When Si: silicon with 1 C, 1 N and 2 H added, and 1 Si removed, in charge state −1, structure 735750 is calculated with our DFT code (PBEsol), the energy difference ΔE with respect to the starting configuration is -1.41 eV.
We ran r²SCAN on LiPtSn2 (Fm-3m, no. 225) and found that its magnetic moment per atom is 0.00 μ_B/atom.
We ran VASP (PBEsol) on 10^16.6 cm⁻³ P-doped ZnTe from growth at 700 °C and anion share 0.3 (remark: an upper limit) and found that its base-10 logarithm of the compensating charge per cubic centimeter is 12.
When Mo3Na16O32W5 (P-43m, no. 215) is calculated with BEEF-vdW, the volume per atom is 14.2 Å^3/atom.
We ran GGA-PBEsol on Sr2CaTeO6 (R-3) and found that its heat of formation is -2.46 eV per atom.
When WSe2, doped with 10^19.8 cm⁻³ Nb, grown at 600 °C with anion share 0.1 is calculated with HSE06 defect energies in mass action (remark: an upper limit), the base-10 logarithm of the compensating charge per cubic centimeter is 12.
When LiLuTe2 (I41/amd, no. 141) is calculated with r²SCAN+rVV10, the volume per atom is 27.6 Å^3/atom.
When the GeOsSc(11-21) surface (P-62m, no. 189) is calculated with RPBE, the RPBE molecular adsorption energy of N2 is -0.42 eV.
Measurements on ZnGeN2 (Pna21) find a volume of 11.40 Å³/atom (diffraction). When orthorhombic zinc germanium nitride is calculated with HSE06+D3, the volume per atom is 11.1 Å^3/atom.
When the Ba3Cu2Ni(001) surface (C2/m, no. 12) is calculated with RPBE, the RPBE energy barrier for dissociative chemisorption of NH3(g) is 0.83 eV, the dissociation barrier of adsorbed NH3 (RPBE) is 1.19 eV, the RPBE energy of the NH3 dissociation transition state relative to the gas-phase molecule and clean surface is 0.83 eV, the RPBE molecular adsorption energy of NH3 is -0.37 eV and the final-state energy EFS for NH3 dissociation (adjacent fragments, RPBE) is -0.95 eV.
We ran r²SCAN on AcBaTe2 (R-3m, no. 166) and found that its heat of formation is -1.94 eV per atom.
We ran r²SCAN+rVV10 on RbZr4N5 (P63mc) and found that its ρ is 6.34 g cm⁻³, its ΔE vs. competing phases is 13 meV atom⁻¹, its crystal binding energy relative to isolated atoms is 6.60 eV per atom and its electronic density of states at the Fermi level N(EF) is 0.16 per eV per atom.
When Si(111) with mixed H/P/SH termination (1/3 ML each) under −1% strain is calculated with GGA-PBEsol, the grafting energy E_graft is -0.188 eV per site.
We ran the study of doping limits (r²SCAN+rVV10, against HSE06's band edges) on Au2I4Zn (I41/a, no. 88) and found that its EF − EV at the p-type doping limit is -0.76 eV and its n-type pinning energy below the CBM is 1.84 eV.
We ran HSE06 with PBEsol spin-orbit and vibrational shifts on Cu2O, doped with 10^18 cm⁻³ Na, grown at 1100 °C with anion share 0.92 and found that its acceptor energy level is 0.145 eV.
We ran RPBE on Os3Ru/Os(0001) (ε = +2%, T = 400 °C, p = 1 Pa) and found that its minimum site-exchange energy with the second layer is 0.16 eV, its E_act for O + H is 1.74 eV and its barrier height for OH + H is 0.95 eV.
We ran GGA-PBE on the (101) surface of LaRu2B2 (Fddd) and found that its surface formation energy is 1.65 J/m².
When Ca2Li2O3 (R-3m, no. 166) is calculated with r²SCAN, the theoretical minimum vertical gap between the valence and conduction bands is 5.28 eV.
When the (221) surface of BiRhTe (P213) is calculated with r²SCAN+rVV10 (remark: may be polar), the surface formation energy is 1.14 J/m².
We ran r²SCAN, against HSE06's band edges on a selenium substitutional on bromine (Se_Br) in Sr2NBr (strontium nitride bromide) (R-3m, no. 166) and found that its acceptor transition level relative to the valence band maximum is 0.61 eV and its ionization energy of the deepest defect level, measured from the nearer band edge is 0.61 eV.
We ran r²SCAN on Rh2As (Fm-3m) and found that its magnetic moment per atom is 0.00 μ_B/atom.
We ran GGA-PBE on BaCaRh4 (F-43m, no. 216) and found that its ρ is 8.41 g cm⁻³, its crystal binding energy relative to isolated atoms is 4.66 eV per atom and its electronic density of states at the Fermi level N(EF) is 1.49 per eV per atom.
We ran r²SCAN on BaTh3Au2Ge4 (R-3m) and found that its magnetic moment per atom is 0.00 μ_B/atom.
We ran r²SCAN on B2Os2Th (Fddd, no. 70) and found that its heat of formation is -0.58 eV per atom.
When GeO (Pnma) is calculated with HSE, the theoretical band gap Eg is 1.92 eV.
When As3Rh6SmZn (P-6m2, no. 187) is calculated with r²SCAN, the ρ is 10.27 g cm⁻³ and the electronic density of states at the Fermi level N(EF) is 0.518 per eV per atom.
We ran r²SCAN on GeRh3Zn2 (Cmcm, no. 63) and found that its ρ is 10.60 g cm⁻³, its ΔE vs. competing phases is 5 meV atom⁻¹, its crystal binding energy relative to isolated atoms is 4.41 eV per atom and its electronic density of states at the Fermi level N(EF) is 0.23 per eV per atom.
We ran r²SCAN on Ag2BaTe4Zr (I-42m, no. 121) and found that its heat of formation is -0.84 eV per atom.
When TaB (Cmcm) is measured, the density is 14.19 g/cm³ (orthorhombic, theoretical density). We ran GGA-PBE on CrB-type tantalum monoboride and found that its ρ is 14.02 g cm⁻³, its ΔE vs. competing phases is -64 meV atom⁻¹, its crystal binding energy relative to isolated atoms is 8.01 eV per atom and its electronic density of states at the Fermi level N(EF) is 0.22 per eV per atom.
When B2EuIr2 (I4/mmm, no. 139) is calculated with GGA-PBE, the largest atom-resolved magnetic moment is 6.68 μ_B, the magnetization is 1.03 T, the magnitude of the spin polarization at the Fermi level is 58 % and the energy advantage of parallel spin alignment over the best alternative arrangement is 3 meV per magnetic atom.
When Au5CdPd (Cm, no. 8) is calculated with r²SCAN, the heat of formation is -0.15 eV per atom.
We ran r²SCAN+rVV10, against HSE06's band edges on a sulfur substitutional on chlorine (S_Cl) in TlCdCl3 (thallium cadmium chloride) (Pnma, no. 62) and found that its donor ionization energy ΔED from the conduction band edge is 4.01 eV, its dopant acceptor ionisation energy (Ea − Ev) is 1.13 eV and its ionization energy of the deepest defect level, measured from the nearer band edge is 1.13 eV.